r2SCAN+D3(BJ) predicts that arsenic trisulfide (P2<sub>1</sub>/m) (in the Sb<sub>2</sub>S<sub>3</sub> lattice) has a hole mass (harmonic mean over directions) of 0.373 m_e and a median energy of the optical transitions of 1.981 eV. PET-OMat-S (machine-learned potential) predicts that TiW<sub>2</sub>Mo<sub>4</sub>Al (R-3m) (R-3m ordering, 50% unlike pairs) has a volume of 15.8 Å³ per atom. BEEF-vdW predicts that MnFe7 (I4/mmm) (remark: doubtful: it includes the strain energy of another functional's geometry) has a formation energy of 0.06 eV per atom. PET-MAD-S 1.6 (machine-learned potential) predicts that CuAl3 (P63/mmc) has a volume of 15.4 Å³ per atom. MS0 gives TiMnFe<sub>4</sub> (F-43m) (remark: doubtful) a density of states within about 0.2 eV of the Fermi level of 0.531 states/eV per atom, a spin polarisation near the Fermi level of 10.24 % and a largest spin moment on one atom of 3.614 μB. vdW-DF2 predicts that carbonyl sulfide (R3m) has a volume of 21.6 Å³ per atom. rev-vdW-DF2 predicts that CuO2 (R-3m) has a volume of 9.9 Å³ per atom. In experiments on CuO2 (Fmmm), the volume is 18.93 Å³/atom (diffraction). PET-OMat-S (machine-learned potential) predicts that GeC<sub>2</sub>P<sub>4</sub> (Pn-3m) has a lowest optical phonon at the zone centre (negative if imaginary) of -217.4 cm⁻¹. r2SCAN+SOC predicts that TaWMo<sub>4</sub>CuIr (Pmm2) (+3% biaxial strain parallel to (010), zero out-of-plane strain) (remark: doubtful: the average over energy may be far from the value at the Fermi level itself, and can even change the other way) has a density of states within about 0.2 eV of the Fermi level of 1.048 states/eV per atom. r²SCAN predicts that Cs<sub>2</sub>WO<sub>3</sub> (P-62c) has a volume of 28.8 Å³ per atom. HSE03 gives K<sub>4</sub>ThO<sub>4</sub> (C2/m) a bulk modulus of 30 GPa. rSCAN gives HfCo<sub>4</sub>Ga<sub>3</sub> (I4/mmm) a density of states within about 0.2 eV of the Fermi level of 0.547 states/eV per atom. MS1 gives ZnV2O4 (R3m) (no spin) a density of states within about 0.4 eV of the Fermi level of 0.446 states/eV per atom. EAM (force field) gives Ag2Cu4Pt (Imm2) a volume of 13.9 Å³ per atom. r2SCAN+D3(BJ) predicts that Ca<sub>5</sub>Au<sub>4</sub>Mg (P4/mmm) has a density of states within about 0.2 eV of the Fermi level of 0.651 states/eV per atom. r²SCAN gives Cs4RbAuO2Te (P4/mmm) (remark: doubtful) a mean electron effective mass of 0.93 electron masses. HSE06 gives BaMoF<sub>6</sub> (R-3) (+2.25% shear deformation between [11-20] and [0001]) a largest spin moment on one atom of 1.731 μB. OFR2 gives Ga2Sc3N5 (I4/mmm) (on the lattice of Ga2Al3N5) (remark: doubtful: the gap is so narrow that the bands may be crossed or inverted) a calculated smallest direct gap of 0.086 eV. GW (G0W0@PBEsol) predicts that arsenic trichloride (R-3) (P = 6 GPa) has a calculated band gap of 4.59 eV. optB88-vdW predicts that HfTa<sub>2</sub>AlC<sub>4</sub> (P1) (P1 ordering, 58% unlike pairs) (remark: doubtful: it includes the strain energy of another functional's geometry) has a formation energy of -0.60 eV per atom. SevenNet-0 (machine-learned potential) predicts that lead thiosilicate (Ama2) has a shear modulus (Hill average) of 7.47 GPa, a Young's modulus (Hill average) of 20.17 GPa, a Poisson's ratio (Hill average) of 0.350, a longitudinal speed of sound in a polycrystal of 2.485 km/s, a transverse speed of sound in a polycrystal of 1.192 km/s and an elastic Debye temperature of 135.1 K. r²SCAN gives PSe<sub>2</sub> (R-3m) (remark: doubtful: it includes the strain energy of another functional's geometry) a formation energy of 0.05 eV per atom. HSE06 gives rubidium manganese trichloride (P4/mbm) (120° spiral magnetic order) a calculated band gap of 3.91 eV. MACE-MPA-0 (machine-learned potential) gives Mg2PbZnS4 (P3m1) a formation energy of -0.97 eV per atom.